Within MACE-MPA-0 (machine-learned potential), TiPd4 in #87 is found to have an atomic volume of 15.3 Å³ per atom. Within PET-OMAD-S (machine-learned potential), HfTaC2 in #123 is found to have an atomic volume of 11.5 Å³ per atom. Within AM05, RuAl7 in #123 is found to have an atomic volume of 15.1 Å³ per atom. Within revTPSS, TiTa2W in #123 is found to have an atomic volume of 16.8 Å³ per atom. Within optB88-vdW, Hg4SeSPo2 in #82 is found to have an atomic volume of 34.7 Å³ per atom. Within r2SCAN+rVV10, Cu3Au-type ScIr3 is found to have an atomic volume of 15.0 Å³ per atom. Ga3Al2P3Sb2 in Imm2 (-1% biaxial strain in the (001) plane) was studied in PET-OMat-S (machine-learned potential), where its atomic volume equals 23.9 Å³ per atom. ordered W0.5Mo0.5Si in #44 was studied in SevenNet-l3i5 (machine-learned potential), where its atomic volume equals 15.1 Å³ per atom. Within PBEsol, Pd3Pt5In4 in P-1 is found to have an atomic volume of 16.3 Å³ per atom. Within SG4, Zn3AlO4 in #121 is found to have an atomic volume of 11.8 Å³ per atom. Within MACE-MPA-0+D3(BJ) (machine-learned potential), KLiMgSe2 in I-4m2 is found to have an atomic volume of 24.5 Å³ per atom. TlKCl2 in R-3m was studied in vdW-DF3-opt2, where its atomic volume equals 31.3 Å³ per atom. Within r2SCAN, RuPtNiAl3 in #99 is found to have an atomic volume of 13.1 Å³ per atom. Within r2SCAN+rVV10, 2H-MoTe2 in P63/mmc is found to have an atomic volume of 25.7 Å³ per atom. Experiment gives MoTe2 (P63/mmc) a volume of 24.96 Å³/atom (diffraction). ferroelectric LiNbO3 in R3c (-2% biaxial strain in the (0001) plane) was studied in PET-OMat-S (machine-learned potential), where its atomic volume equals 10.8 Å³ per atom. As measured, unstrained LiNbO3 (R3c) has a volume of 10.55 Å³/atom (diffraction). RbLi2BiBr3Cl3 in P1 was studied in AM05, where its atomic volume equals 31.4 Å³ per atom. Ta4CoCuAl4 in #38 was studied in PET-OMat-S (machine-learned potential), where its atomic volume equals 15.4 Å³ per atom. Ca2CoPt3 in R-3m was studied in r2SCAN (remark: not the ground state), where its atomic volume equals 18.0 Å³ per atom. ZnHg4S4Te in #82 was studied in PBEsol, where its atomic volume equals 25.5 Å³ per atom. Cu2Si in Immm was studied in rVV10, where its atomic volume equals 12.6 Å³ per atom. Within LDA, RbKNaAs in #186 is found to have an atomic volume of 31.4 Å³ per atom. Cu2Bi2O2SSe in #99 (-2.4% uniaxial strain along [001]) was studied in PBEsol+D3(BJ), where its atomic volume equals 15.5 Å³ per atom. Within EAM (force field), Ta5W3 in #123 is found to have an atomic volume of 17.1 Å³ per atom. Within PBEsol, PbAs2O6 in #162 is found to have an atomic volume of 12.8 Å³ per atom. Within rigid-ion Morse (force field), Sr3Sc4O9 in R3 (remark: doubtful) is found to have an atomic volume of 13.9 Å³ per atom. Within LDA, LaCoAl6 in #123 is found to have an atomic volume of 17.8 Å³ per atom. Within r2SCAN, Hf3Zr2TiSn2 in #69 is found to have an atomic volume of 21.2 Å³ per atom. Within PBEsol, Sc2BAlN4 in #156 is found to have an atomic volume of 11.2 Å³ per atom. NbSe2IBr in #2 was studied in HSE06+D3(BJ), where its atomic volume equals 26.1 Å³ per atom. LaAu2Pt3 in #65 was studied in MACE-MPA-0 (machine-learned potential), where its atomic volume equals 20.0 Å³ per atom. Cd4SnTe5 in #166 was studied in LDA, where its atomic volume equals 27.3 Å³ per atom. Within PBEsol, TaRhCoZn in #119 (at 10 GPa) is found to have an atomic volume of 12.9 Å³ per atom.